Relaxed structures from a DFT study of Cu on Al's site in AlP (F-43m)

They can include metastable forms and reference structures, such as a clean host or a free molecule. Learned potentials proposed many of the starting structures, and made any amorphous part.

A periodic cell (Al26CuP27, charge +2), relaxed in HSE06 with forces of up to 0.21 eV/Å left:
54
Lattice="-8.2175 0 8.2175 0 8.2175 8.2175 -8.2175 8.2175 0" pbc="T T T"
Al -5.486 2.766 2.732
Al -2.724 5.437 2.73
Al -8.18 5.522 2.746
Al -8.229 10.923 2.745
Al -2.762 0.083 2.763
Al -5.41 8.168 2.809
P -4.108 4.1 4.109
P -9.577 9.584 4.143
P -6.836 6.841 4.15
Al -2.799 8.188 5.419
Al -5.458 0.084 5.454
Al -2.73 2.767 5.485
Al -5.488 5.437 5.492
Al -10.942 5.483 5.493
Al -8.209 8.211 5.507
Al -5.492 10.962 5.496
P -4.146 6.848 6.836
P -6.869 4.059 6.861
P -9.575 6.834 6.858
P -12.291 9.583 6.857
P -6.856 9.599 6.856
P -9.579 12.348 6.854
Cu -8.217 0.124 8.217
Al -8.218 5.459 8.219
Al -2.737 5.53 8.171
Al -10.927 8.21 8.225
Al -5.504 8.215 8.211
Al -13.696 10.92 8.197
Al -2.742 10.922 8.219
Al -8.216 10.972 8.221
Al -13.693 5.525 8.261
P -9.572 4.056 9.57
P -12.283 6.842 9.601
P -6.859 6.839 9.574
P -15.019 9.437 9.642
P -9.58 9.598 9.579
P -4.138 9.586 9.576
P -12.322 12.33 9.588
P -6.853 12.349 9.582
P -9.568 15.143 9.581
Al -5.495 5.487 10.94
Al -8.225 8.213 10.93
Al -10.938 10.965 10.942
P -9.601 6.85 12.29
P -12.326 9.632 12.323
P -6.861 9.588 12.294
P -15.061 12.333 12.335
P -9.589 12.335 12.318
P -12.328 15.041 12.327
Al -8.26 5.528 13.692
Al -8.221 10.924 13.691
P -9.621 9.444 15.025
P -12.334 12.334 15.063
P -15.075 15.141 15.08

A periodic cell (Al26CuP27, charge +1, net moment 1 μB), relaxed in HSE06:
54
Lattice="-8.2175 0 8.2175 0 8.2175 8.2175 -8.2175 8.2175 0" pbc="T T T"
Al -2.745 2.725 0.031
Al -5.48 5.464 0.018
Al -2.754 0.031 2.739
Al -0.054 2.73 2.734
Al -8.2 5.462 2.746
Al -2.753 5.473 2.732
Al -5.488 8.198 2.733
P -4.118 4.111 4.1
P -6.857 6.849 4.107
P -9.599 9.578 4.12
Al -5.481 0.031 5.463
Al -8.181 2.727 5.47
Al -2.751 2.745 5.468
Al -5.484 5.473 5.467
Al -0.041 5.464 5.455
Al -8.224 8.206 5.484
Al -2.746 8.197 5.47
Al -5.487 10.938 5.472
P -6.857 4.115 6.843
P -9.601 6.844 6.843
P -4.121 6.847 6.837
P -12.319 9.582 6.838
P -6.856 9.583 6.841
P -9.594 12.318 6.843
Al -5.488 2.728 8.171
Al -8.226 5.481 8.209
Al -2.757 5.466 8.18
Al -10.962 8.208 8.215
Al -5.491 8.209 8.205
Al -8.226 10.943 8.21
Cu -8.227 16.409 8.212
P -9.596 4.116 9.575
P -12.336 6.846 9.58
P -6.853 6.844 9.575
P -15.101 9.569 9.56
P -9.598 9.584 9.577
P -4.133 9.582 9.582
P -12.34 12.31 9.586
P -6.861 12.319 9.576
P -9.593 15.063 9.582
Al -5.496 5.469 10.939
Al -8.229 8.206 10.934
Al -10.965 10.936 10.95
Al -5.485 10.962 10.95
P -9.598 6.849 12.309
P -12.335 9.581 12.32
P -6.855 9.577 12.298
P -15.068 12.308 12.311
P -9.601 12.305 12.328
P -12.335 15.043 12.319
Al -10.957 13.684 13.698
P -9.566 9.564 15.08
P -12.328 12.309 15.053
P -15.081 15.064 15.053

A periodic cell (Al26CuP27, net moment 2 μB), relaxed in HSE06:
54
Lattice="-8.2175 0 8.2175 0 8.2175 8.2175 -8.2175 8.2175 0" pbc="T T T"
Al -5.482 5.498 0.014
Al -2.733 0.037 2.735
Al -5.477 2.74 2.739
Al -8.206 5.497 2.74
Al -2.727 5.459 2.731
Al -5.454 8.212 2.764
P -4.108 4.11 4.11
P -6.837 6.845 4.122
P -9.576 9.593 4.119
Al -5.485 0.038 5.481
Al -2.738 2.742 5.48
Al -10.952 5.475 5.483
Al -5.485 5.459 5.491
Al -8.211 8.21 5.486
Al -5.48 10.964 5.482
P -6.856 4.078 6.85
P -4.116 6.851 6.838
P -9.589 12.337 6.845
P -9.581 6.843 6.855
P -12.318 9.593 6.858
P -6.851 9.596 6.852
Cu -8.225 0.09 8.212
Al -8.216 5.454 8.218
Al -2.728 5.505 8.203
Al -10.95 8.211 8.225
Al -5.482 8.212 8.214
Al -13.713 10.925 8.233
Al -8.215 10.969 8.219
P -9.583 4.079 9.58
P -12.314 6.845 9.597
P -6.854 6.845 9.581
P -15.048 9.508 9.609
P -9.582 9.597 9.584
P -4.113 9.595 9.575
P -12.322 12.335 9.583
P -6.844 12.336 9.593
P -9.559 15.1 9.577
Al -16.417 10.927 10.943
Al -5.483 5.476 10.952
Al -8.222 8.213 10.953
Al -10.954 10.962 10.955
P -9.597 6.849 12.317
P -12.328 9.609 12.326
P -6.86 9.597 12.319
P -15.069 12.335 12.331
P -9.587 12.337 12.32
P -12.327 15.065 12.326
Al -8.23 5.504 13.703
Al -10.973 8.226 13.678
Al -8.25 10.929 13.707
P -9.601 9.522 15.046
P -12.332 12.337 15.068
P -15.08 15.101 15.09
Al -10.941 10.927 16.404

A periodic cell (Al26CuP27, charge -2), relaxed in HSE06:
54
Lattice="-8.2175 0 8.2175 0 8.2175 8.2175 -8.2175 8.2175 0" pbc="T T T"
P -4.109 4.116 4.108
P -6.85 6.851 4.094
P -9.591 9.593 4.097
Al -5.484 5.489 5.484
Al -8.218 8.218 5.463
Al -10.95 10.957 5.484
P -6.845 4.101 6.846
P -9.588 6.847 6.846
P -12.337 9.593 6.844
P -6.846 9.591 6.847
P -9.587 12.346 6.848
P -4.095 6.85 6.85
Cu -8.215 0.008 8.217
Al -8.217 5.461 8.219
Al -10.97 8.217 8.216
Al -5.462 8.217 8.22
Al -8.217 10.972 8.218
Al -13.729 10.923 8.265
Al -10.924 13.728 8.27
P -9.59 4.099 9.591
P -6.845 6.847 9.589
P -12.34 6.852 9.585
P -15.101 9.558 9.551
P -9.588 9.591 9.589
P -4.097 9.592 9.592
P -12.328 12.325 9.577
P -6.848 12.346 9.586
P -9.559 15.101 9.559
Al -13.733 8.268 10.92
Al -16.387 10.923 10.924
Al -5.485 10.957 10.95
Al -8.27 13.729 10.924
Al -10.928 16.386 10.929
Al -10.951 5.49 10.951
Al -8.215 8.217 10.973
Al -10.968 10.962 10.972
Al -13.686 13.679 10.967
P -9.586 6.851 12.34
P -12.325 9.571 12.327
P -6.843 9.592 12.338
P -15.075 12.325 12.326
P -9.574 12.324 12.33
P -12.326 15.071 12.327
Al -10.918 8.267 13.735
Al -8.263 10.92 13.732
Al -13.681 10.962 13.684
Al -16.383 13.729 13.729
Al -10.964 13.678 13.688
Al -13.724 16.387 13.725
P -9.549 9.555 15.104
P -12.324 12.324 15.078
P -15.093 15.101 15.093
Al -10.922 10.921 16.388
Al -13.728 13.729 16.383

A periodic cell (Al26CuP27, charge -1, net moment 1 μB), relaxed in HSE06 with forces of up to 0.13 eV/Å left:
54
Lattice="-8.2175 0 8.2175 0 8.2175 8.2175 -8.2175 8.2175 0" pbc="T T T"
P -4.109 4.106 4.107
P -6.843 6.849 4.098
P -9.575 9.592 4.093
Al -5.479 5.481 5.481
Al -8.212 8.215 5.467
Al -10.961 10.938 5.474
Al -8.21 13.701 5.497
P -6.848 4.11 6.849
P -4.095 6.849 6.843
P -9.586 6.856 6.848
P -6.842 9.588 6.844
P -9.593 12.31 6.842
P -12.343 9.592 6.859
Cu -8.216 0.033 8.217
Al -8.216 5.475 8.219
Al -10.969 8.214 8.221
Al -5.463 8.214 8.213
Al -8.216 10.95 8.219
Al -10.933 13.703 8.225
Al -5.5 13.704 8.209
Al -13.727 10.944 8.258
P -9.528 15.061 9.533
P -9.585 4.11 9.588
P -12.34 6.852 9.591
P -6.844 6.857 9.588
P -15.093 9.564 9.565
P -9.591 9.586 9.592
P -4.09 9.591 9.576
P -12.323 12.337 9.585
P -6.843 12.314 9.593
Al -13.724 8.258 10.932
Al -16.394 10.947 10.929
Al -8.225 13.702 10.939
Al -10.91 16.426 10.913
Al -10.955 5.482 10.954
Al -8.22 8.214 10.97
Al -5.474 10.939 10.959
Al -10.963 10.962 10.967
Al -13.689 13.699 10.962
P -9.592 6.849 12.337
P -12.324 9.581 12.327
P -6.857 9.593 12.342
P -15.065 12.338 12.329
P -9.583 12.336 12.327
P -12.325 15.088 12.329
Al -10.927 8.257 13.723
Al -8.255 10.944 13.728
Al -13.684 10.962 13.688
Al -10.959 13.697 13.695
Al -13.742 16.426 13.742
P -9.559 9.564 15.09
P -12.326 12.337 15.07
P -15.125 15.06 15.119
Al -10.922 10.944 16.396

A periodic cell (Al26CuP27), relaxed in HSE06:
54
Lattice="-8.2175 0 8.2175 0 8.2175 8.2175 -8.2175 8.2175 0" pbc="T T T"
Al -2.68 0.034 2.675
Al -8.185 5.448 2.746
Al -2.755 5.466 2.723
P -4.117 4.093 4.102
P -6.84 6.842 4.107
P -9.564 9.589 4.091
Al -5.557 0.033 5.524
Al -2.765 2.701 5.461
Al -0.048 5.449 5.454
Al -5.483 5.466 5.478
Al -8.215 8.203 5.471
P -6.864 4.103 6.843
P -4.101 6.844 6.826
P -9.598 6.851 6.843
P -6.844 9.582 6.832
P -9.607 12.277 6.826
P -12.362 9.583 6.871
Cu -8.221 0.03 8.212
Al -8.226 5.476 8.211
Al -2.732 5.463 8.178
Al -10.976 8.203 8.22
Al -5.475 8.202 8.196
Al -8.228 10.926 8.208
Al -5.504 13.679 8.239
Al -5.528 2.738 8.251
P -4.096 9.583 9.548
P -9.503 14.999 9.526
P -9.593 4.104 9.573
P -12.351 6.845 9.588
P -6.856 6.856 9.576
P -15.115 9.543 9.572
P -9.608 9.582 9.586
P -12.331 12.336 9.586
P -6.848 12.274 9.59
Al -8.187 2.75 10.928
Al -5.483 5.492 10.946
Al -13.727 8.246 10.939
Al -8.241 8.202 10.952
Al -5.469 10.92 10.959
Al -10.977 10.953 10.96
P -9.617 6.84 12.315
P -12.337 9.577 12.318
P -6.89 9.589 12.325
P -15.056 12.337 12.32
P -9.61 12.338 12.316
P -12.335 15.098 12.318
Al -10.942 8.25 13.699
Al -13.69 10.954 13.682
Al -8.269 10.96 13.71
Al -10.97 13.706 13.689
P -9.555 9.539 15.071
P -12.338 12.338 15.056
P -15.17 14.998 15.11
Al -10.925 10.95 16.384

A periodic cell (Al26CuP27), relaxed in HSE06 with forces of up to 0.12 eV/Å left:
54
Lattice="-8.2175 0 8.2175 0 8.2175 8.2175 -8.2175 8.2175 0" pbc="T T T"
Al -2.727 0.023 2.718
Al -2.746 5.449 2.721
Al -8.198 5.476 2.737
Al -5.481 8.216 2.744
P -4.118 4.09 4.102
P -6.843 6.841 4.117
P -9.585 9.583 4.105
Al -2.75 2.721 5.472
Al -5.49 5.45 5.48
Al -0.038 5.479 5.466
Al -8.221 8.204 5.476
P -6.869 4.087 6.847
P -9.599 6.846 6.845
P -4.117 6.84 6.823
P -12.344 9.584 6.848
P -6.844 9.581 6.836
P -9.598 12.309 6.839
Cu -8.228 0.056 8.209
Al -8.225 5.471 8.211
Al -2.737 5.485 8.185
Al -10.974 8.205 8.214
Al -5.475 8.203 8.203
Al -13.731 10.928 8.23
Al -8.227 10.932 8.208
Al -5.498 13.698 8.233
P -9.589 4.088 9.567
P -12.332 6.839 9.589
P -6.856 6.852 9.576
P -15.077 9.52 9.596
P -9.607 9.582 9.583
P -4.111 9.583 9.57
P -12.332 12.331 9.578
P -6.859 12.305 9.579
P -9.556 15.062 9.566
Al -5.488 5.482 10.946
Al -8.236 8.203 10.948
Al -16.425 10.935 10.935
Al -5.484 10.94 10.947
Al -10.969 10.957 10.955
P -9.615 6.84 12.306
P -12.337 9.591 12.317
P -6.869 9.584 12.312
P -15.073 12.333 12.321
P -9.595 12.335 12.314
P -12.336 15.07 12.318
Al -10.967 8.228 13.679
Al -5.51 8.242 13.699
Al -8.253 10.932 13.699
Al -13.697 10.958 13.687
Al -10.967 13.696 13.69
P -9.59 9.528 15.045
P -12.339 12.334 15.063
P -15.108 15.062 15.076
Al -10.942 10.925 16.399

A periodic cell (Al26CuP27, charge +2, net moment 2 μB), relaxed in HSE06:
54
Lattice="-8.2175 0 8.2175 0 8.2175 8.2175 -8.2175 8.2175 0" pbc="T T T"
Al -2.746 2.736 0.032
Al -5.479 5.466 0.026
Al -2.749 0.045 2.735
Al -0.056 2.741 2.737
Al -8.191 5.462 2.75
Al -2.758 5.475 2.733
Al -5.489 8.202 2.736
P -4.118 4.1 4.101
P -6.854 6.844 4.11
P -9.595 9.573 4.121
Al -5.488 0.046 5.466
Al -8.18 2.738 5.467
Al -2.752 2.745 5.47
Al -10.953 5.479 5.485
Al -5.48 5.475 5.465
Al -0.051 5.466 5.452
Al -8.22 8.21 5.486
Al -2.746 8.2 5.467
Al -5.488 10.941 5.473
P -6.857 4.113 6.843
P -9.597 6.846 6.845
P -4.121 6.844 6.836
P -12.322 9.575 6.841
P -6.854 9.579 6.842
P -9.593 12.308 6.844
Al -5.487 2.738 8.169
Al -8.226 5.488 8.209
Al -2.758 5.469 8.172
Al -10.963 8.209 8.216
Al -5.491 8.211 8.203
Al -8.227 10.94 8.21
Cu -8.226 16.411 8.212
P -9.595 4.114 9.575
P -12.337 6.844 9.582
P -6.856 6.845 9.572
P -15.109 9.556 9.555
P -9.6 9.578 9.577
P -4.13 9.575 9.577
P -12.341 12.309 9.591
P -6.861 12.307 9.575
P -9.582 15.05 9.575
Al -5.499 5.482 10.936
Al -8.231 8.21 10.932
Al -10.964 10.939 10.949
Al -5.482 10.963 10.949
P -9.601 6.845 12.304
P -12.335 9.578 12.32
P -6.859 9.574 12.296
P -15.063 12.308 12.31
P -9.607 12.304 12.329
P -12.335 15.041 12.32
P -12.328 12.308 15.048
P -9.56 9.551 15.084
P -15.091 15.051 15.061

A periodic cell (Al26CuP27, charge +1, net moment 1 μB), relaxed in HSE06 with forces of up to 0.11 eV/Å left:
54
Lattice="-8.2175 0 8.2175 0 8.2175 8.2175 -8.2175 8.2175 0" pbc="T T T"
Al -5.48 5.489 0.031
Al -2.728 0.057 2.72
Al -8.191 5.484 2.747
Al -2.735 5.451 2.729
Al -8.212 10.938 2.726
Al -5.456 8.204 2.767
P -4.109 4.094 4.106
P -6.839 6.838 4.127
P -9.577 9.585 4.117
Al -5.503 0.059 5.486
Al -2.742 2.738 5.478
Al -5.486 5.45 5.484
Al -10.955 5.489 5.483
Al -0.038 5.498 5.473
Al -8.211 8.209 5.486
Al -5.485 10.958 5.478
P -4.127 6.843 6.83
P -6.852 9.59 6.846
P -9.59 12.32 6.844
P -6.867 4.079 6.851
P -9.584 6.846 6.851
P -12.322 9.581 6.86
Cu -8.232 0.085 8.206
Al -8.224 5.465 8.215
Al -2.738 5.499 8.179
Al -10.951 8.207 8.225
Al -5.488 8.211 8.204
Al -13.717 10.935 8.218
Al -8.222 10.952 8.216
P -9.585 4.074 9.571
P -12.314 6.841 9.598
P -6.86 6.848 9.572
P -15.06 9.488 9.602
P -9.592 9.589 9.584
P -4.119 9.589 9.565
P -12.332 12.333 9.585
P -6.851 12.316 9.586
P -9.544 15.071 9.564
Al -5.493 5.49 10.943
Al -8.232 8.207 10.943
Al -10.96 10.96 10.948
Al -5.481 10.957 10.955
P -9.608 6.845 12.307
P -12.332 9.604 12.32
P -6.875 9.589 12.312
P -15.065 12.333 12.326
P -9.603 12.335 12.317
P -12.333 15.068 12.322
Al -10.982 8.222 13.671
Al -8.252 10.944 13.699
P -9.597 9.503 15.044
P -12.337 12.335 15.054
P -15.098 15.073 15.101
Al -10.949 10.939 16.404

A periodic cell (Al26CuP27, charge +2), relaxed in DD-RSH-CAM with forces of up to 0.17 eV/Å left:
54
Lattice="-8.2175 0 8.2175 0 8.2175 8.2175 -8.2175 8.2175 0" pbc="T T T"
Al -5.492 2.776 2.725
Al -2.723 5.424 2.723
Al -2.757 0.098 2.756
Al -8.179 5.515 2.759
Al -5.407 8.162 2.81
Al -8.228 10.921 2.751
P -4.109 4.097 4.11
P -6.83 6.839 4.154
P -9.581 9.588 4.15
Al -2.793 8.176 5.421
Al -5.462 0.096 5.456
Al -2.725 2.774 5.492
Al -5.495 5.424 5.496
Al -10.944 5.491 5.492
Al -8.207 8.21 5.506
Al -5.492 10.964 5.492
P -4.155 6.844 6.828
P -6.871 4.047 6.864
P -9.577 6.839 6.861
P -12.289 9.587 6.852
P -6.852 9.6 6.854
P -9.575 12.358 6.859
Cu -8.216 0.154 8.221
Al -8.216 5.455 8.216
Al -2.747 5.528 8.165
Al -10.931 8.211 8.228
Al -5.504 8.211 8.212
Al -13.688 10.919 8.2
Al -2.742 10.919 8.223
Al -8.214 10.973 8.218
Al -13.683 5.517 8.26
P -9.565 4.051 9.567
P -12.281 6.837 9.602
P -6.862 6.839 9.576
P -9.58 9.602 9.579
P -4.147 9.591 9.58
P -12.323 12.334 9.595
P -6.859 12.361 9.578
P -9.594 15.104 9.607
P -14.992 9.464 9.669
Al -5.493 5.495 10.942
Al -8.225 8.214 10.932
Al -10.944 10.96 10.945
P -9.604 6.84 12.28
P -12.325 9.623 12.331
P -6.855 9.594 12.288
P -15.059 12.336 12.329
P -9.599 12.333 12.321
P -12.325 15.055 12.325
Al -8.262 5.523 13.684
Al -8.224 10.922 13.685
P -9.644 9.469 15
P -12.326 12.33 15.058
P -15.049 15.105 15.053

A periodic cell (Al26CuP27, charge +2), relaxed in DD-RSH-CAM:
54
Lattice="-8.2175 0 8.2175 0 8.2175 8.2175 -8.2175 8.2175 0" pbc="T T T"
Al -5.491 2.771 2.726
Al -2.728 5.442 2.73
Al -2.756 0.073 2.754
Al -8.196 5.498 2.763
Al -5.422 8.178 2.793
Al -8.224 10.936 2.752
P -4.109 4.093 4.111
P -6.838 6.838 4.143
P -9.583 9.585 4.142
Al -2.778 8.189 5.436
Al -5.463 0.073 5.459
Al -2.725 2.768 5.491
Al -5.489 5.443 5.49
Al -10.95 5.492 5.486
Al -8.211 8.215 5.5
Al -5.484 10.966 5.487
P -4.143 6.841 6.836
P -6.863 4.061 6.857
P -9.581 6.836 6.857
P -12.295 9.587 6.85
P -6.849 9.593 6.851
P -9.577 12.349 6.859
Cu -8.224 0.166 8.213
Al -13.676 5.497 8.242
Al -8.216 5.462 8.216
Al -2.753 5.508 8.184
Al -10.938 8.218 8.224
Al -5.497 8.217 8.215
Al -13.683 10.937 8.208
Al -2.746 10.937 8.21
Al -8.214 10.972 8.217
P -9.574 4.065 9.573
P -12.292 6.834 9.595
P -6.859 6.836 9.58
P -9.582 9.596 9.582
P -4.138 9.59 9.58
P -12.326 12.326 9.594
P -6.859 12.35 9.578
P -9.629 15.052 9.642
P -14.988 9.534 9.667
Al -5.487 5.494 10.947
Al -8.222 8.221 10.939
Al -10.95 10.961 10.953
P -9.595 6.837 12.292
P -12.326 9.603 12.332
P -6.854 9.592 12.297
P -15.061 12.327 12.323
P -9.595 12.325 12.327
P -12.326 15.061 12.325
Al -8.245 5.505 13.682
Al -8.233 10.938 13.685
P -9.649 9.534 15.002
P -15.01 15.052 15.022
P -12.322 12.324 15.06

A periodic cell (Al26CuP27, charge +1, net moment 3 μB), relaxed in DD-RSH-CAM:
54
Lattice="-8.2175 0 8.2175 0 8.2175 8.2175 -8.2175 8.2175 0" pbc="T T T"
Al -2.744 2.734 0.032
Al -5.471 5.456 0.021
Al -2.762 0.032 2.744
Al -0.045 2.734 2.727
Al -8.203 5.458 2.744
Al -2.761 5.48 2.737
Al -5.482 8.195 2.739
P -4.119 4.104 4.101
P -6.862 6.847 4.103
P -9.598 9.588 4.107
Al -5.476 0.032 5.456
Al -8.194 2.729 5.478
Al -2.75 2.736 5.47
Al -10.951 5.466 5.484
Al -5.479 5.481 5.461
Al -0.038 5.461 5.456
Al -8.227 8.211 5.475
Al -2.75 8.194 5.467
Al -5.489 10.935 5.473
P -6.852 4.121 6.829
P -9.589 6.844 6.841
P -4.123 6.851 6.842
P -12.329 9.584 6.839
P -6.86 9.582 6.842
P -9.596 12.317 6.838
Al -5.489 2.739 8.167
Al -8.227 5.47 8.209
Al -2.765 5.457 8.176
Al -10.957 8.209 8.207
Al -5.496 8.21 8.212
Al -8.227 10.944 8.21
Cu -8.225 16.408 8.212
P -9.603 4.121 9.588
P -6.865 6.844 9.576
P -12.333 6.853 9.574
P -15.068 9.59 9.578
P -9.594 9.581 9.577
P -4.125 9.585 9.579
P -12.342 12.309 9.588
P -6.859 12.319 9.578
P -9.631 15.034 9.605
Al -5.502 5.469 10.936
Al -8.226 8.211 10.945
Al -10.959 10.936 10.95
Al -5.487 10.955 10.948
P -9.596 6.847 12.312
P -12.333 9.582 12.319
P -6.856 9.589 12.311
P -15.069 12.31 12.312
P -9.598 12.309 12.328
P -12.335 15.035 12.319
P -15.042 15.033 15.029
P -9.595 9.578 15.068
P -12.327 12.307 15.051

A periodic cell (Al26CuP27, net moment 2 μB), relaxed in DD-RSH-CAM:
54
Lattice="-8.2175 0 8.2175 0 8.2175 8.2175 -8.2175 8.2175 0" pbc="T T T"
Al -2.73 0.046 2.732
Al -5.481 2.744 2.736
Al -8.214 5.485 2.746
Al -2.728 5.457 2.731
Al -5.46 8.207 2.758
P -4.108 4.105 4.109
P -6.842 6.842 4.121
P -9.575 9.596 4.117
Al -5.486 0.046 5.487
Al -10.95 5.483 5.486
Al -5.487 5.457 5.489
Al -8.211 8.211 5.483
Al -2.756 8.211 5.461
Al -10.952 10.962 5.483
P -4.119 6.843 6.843
P -6.848 9.593 6.849
P -9.585 12.335 6.849
P -6.856 4.083 6.855
P -9.58 6.849 6.855
P -12.318 9.596 6.86
Cu -8.219 0.125 8.216
Al -13.691 5.486 8.222
Al -8.216 5.461 8.218
Al -2.74 5.489 8.214
Al -10.953 8.212 8.224
Al -5.48 8.213 8.213
Al -13.704 10.939 8.246
Al -8.216 10.961 8.219
P -9.58 4.083 9.58
P -12.314 6.842 9.593
P -6.853 6.85 9.581
P -15.027 9.552 9.627
P -9.585 9.593 9.586
P -4.115 9.597 9.576
P -12.326 12.332 9.589
P -6.849 12.335 9.587
P -9.596 15.052 9.603
Al -16.405 10.94 10.949
Al -5.483 5.483 10.951
Al -8.222 8.213 10.954
Al -10.957 10.956 10.96
P -9.592 6.843 12.315
P -12.327 9.589 12.326
P -6.859 9.597 12.319
P -15.063 12.332 12.326
P -9.59 12.334 12.326
P -12.325 15.072 12.327
Al -8.219 5.488 13.693
Al -8.249 10.942 13.702
Al -13.692 10.957 13.695
P -9.631 9.566 15.019
P -12.327 12.334 15.064
P -15.051 15.053 15.056
Al -10.949 10.942 16.405

A periodic cell (Al26CuP27, charge -2), relaxed in DD-RSH-CAM:
54
Lattice="-8.2175 0 8.2175 0 8.2175 8.2175 -8.2175 8.2175 0" pbc="T T T"
P -4.106 4.116 4.106
P -6.853 6.851 4.097
P -9.592 9.595 4.096
Al -5.483 5.488 5.481
Al -8.219 8.22 5.465
Al -10.95 10.955 5.486
P -6.845 4.105 6.846
P -9.588 6.845 6.843
P -12.337 9.592 6.846
P -6.844 9.594 6.846
P -9.587 12.346 6.847
P -4.097 6.849 6.851
Cu -8.215 0.007 8.218
Al -8.219 5.461 8.221
Al -10.967 8.216 8.215
Al -5.462 8.219 8.22
Al -8.218 10.97 8.218
Al -13.725 10.928 8.264
Al -10.928 13.723 8.27
P -9.592 4.099 9.592
P -6.842 6.846 9.589
P -12.34 6.854 9.584
P -15.084 9.574 9.567
P -9.59 9.593 9.592
P -4.098 9.595 9.593
P -12.328 12.325 9.576
P -6.848 12.345 9.585
P -9.577 15.085 9.577
Al -13.73 8.266 10.925
Al -16.387 10.926 10.927
Al -8.269 13.724 10.928
Al -10.933 16.387 10.933
Al -10.951 5.492 10.95
Al -8.215 8.215 10.97
Al -10.969 10.964 10.974
Al -5.487 10.957 10.951
Al -13.686 13.677 10.968
P -9.585 6.853 12.341
P -12.324 9.57 12.326
P -6.845 9.591 12.337
P -15.077 12.324 12.326
P -9.572 12.325 12.331
P -12.325 15.072 12.327
Al -10.924 8.266 13.733
Al -8.262 10.926 13.728
Al -13.679 10.962 13.682
Al -16.383 13.725 13.724
Al -10.966 13.675 13.688
Al -13.719 16.386 13.72
P -9.564 9.571 15.087
P -12.324 12.323 15.08
P -15.076 15.085 15.075
Al -10.926 10.924 16.388
Al -13.723 13.725 16.383

A periodic cell (Al26CuP27, charge -1, net moment 1 μB), relaxed in DD-RSH-CAM:
54
Lattice="-8.2175 0 8.2175 0 8.2175 8.2175 -8.2175 8.2175 0" pbc="T T T"
P -4.108 4.109 4.108
P -6.843 6.851 4.101
P -9.583 9.592 4.096
Al -5.479 5.483 5.481
Al -8.214 8.217 5.468
Al -10.957 10.943 5.479
P -6.845 4.11 6.846
P -9.587 6.852 6.847
P -4.098 6.851 6.844
P -6.842 9.589 6.845
P -9.59 12.321 6.844
P -12.341 9.592 6.852
Al -8.217 5.47 8.219
Cu -16.432 8.22 8.219
Al -10.967 8.216 8.219
Al -5.465 8.217 8.217
Al -13.709 10.955 8.248
Al -8.217 10.953 8.219
Al -10.939 13.704 8.233
P -9.589 4.108 9.591
P -12.337 6.853 9.592
P -6.845 6.852 9.588
P -15.052 9.612 9.604
P -9.592 9.588 9.592
P -4.092 9.591 9.584
P -12.318 12.334 9.58
P -6.844 12.322 9.59
P -9.569 15.049 9.574
Al -13.712 8.248 10.944
Al -16.405 10.956 10.947
Al -8.231 13.703 10.943
Al -10.929 16.405 10.933
Al -10.955 5.483 10.953
Al -8.218 8.216 10.968
Al -5.476 10.943 10.956
Al -10.964 10.959 10.968
Al -13.69 13.687 10.962
P -9.593 6.851 12.334
P -12.323 9.575 12.327
P -6.85 9.592 12.339
P -15.071 12.334 12.335
P -9.578 12.333 12.321
P -12.326 15.076 12.328
Al -10.939 8.247 13.713
Al -13.684 10.957 13.687
Al -8.244 10.954 13.709
Al -16.422 13.703 13.71
Al -10.96 13.687 13.693
Al -13.722 16.406 13.722
P -9.598 9.611 15.051
P -12.333 12.333 15.073
P -15.081 15.047 15.078
Al -10.941 10.954 16.406
Al -13.71 13.704 16.42

A periodic cell (Al26CuP27), relaxed in DD-RSH-CAM with forces of up to 0.14 eV/Å left:
54
Lattice="-8.2175 0 8.2175 0 8.2175 8.2175 -8.2175 8.2175 0" pbc="T T T"
Al -2.685 0.041 2.679
Al -2.755 5.466 2.722
Al -8.182 5.445 2.752
P -4.117 4.093 4.102
P -6.837 6.844 4.107
P -9.563 9.591 4.092
Al -0.051 5.445 5.448
Al -5.553 0.04 5.52
Al -2.766 2.701 5.461
Al -5.483 5.466 5.479
Al -8.215 8.203 5.47
P -6.864 4.102 6.842
P -4.101 6.846 6.824
P -9.597 6.851 6.844
P -6.844 9.582 6.832
P -9.608 12.275 6.825
P -12.361 9.585 6.873
Cu -8.22 0.012 8.213
Al -8.226 5.474 8.211
Al -2.736 5.461 8.175
Al -10.976 8.203 8.221
Al -5.475 8.201 8.196
Al -8.228 10.925 8.208
Al -5.501 13.677 8.241
Al -5.527 2.739 8.254
P -4.097 9.585 9.546
P -9.519 14.985 9.545
P -9.594 4.103 9.574
P -12.351 6.847 9.591
P -6.857 6.856 9.575
P -15.111 9.55 9.577
P -9.608 9.582 9.586
P -12.33 12.338 9.588
P -6.847 12.272 9.59
Al -8.185 2.753 10.93
Al -5.484 5.494 10.945
Al -13.727 8.252 10.939
Al -8.242 8.201 10.952
Al -5.468 10.92 10.959
Al -10.976 10.952 10.96
P -9.62 6.841 12.314
P -12.337 9.579 12.318
P -6.891 9.591 12.323
P -15.053 12.338 12.321
P -9.612 12.339 12.316
P -12.335 15.096 12.318
Al -10.943 8.255 13.698
Al -13.69 10.954 13.682
Al -8.272 10.962 13.709
Al -10.97 13.708 13.69
P -9.558 9.545 15.067
P -12.338 12.339 15.054
P -15.154 14.984 15.091
Al -10.926 10.951 16.381
